L12 YbAl3: calculated and measured properties

Young's modulus: calculated: DFT (PBEsol) 156 GPa; DFT (r2SCAN) 164 GPa | expt.: 174 GPa (polycrystal, 295 K, resonant ultrasound spectroscopy)
C11: calculated: DFT (r2SCAN) 160 GPa | expt.: 193 GPa (cubic AuCu3-type, single crystal, 10 K, inelastic x-ray scattering); 166 GPa (cubic AuCu3-type, single crystal, 300 K, inelastic x-ray scattering)
C44: calculated: DFT (r2SCAN) 78.1 GPa | expt.: 81 GPa (cubic AuCu3-type, single crystal, 300 K, inelastic x-ray scattering); 86 GPa (cubic AuCu3-type, single crystal, 10 K, inelastic x-ray scattering)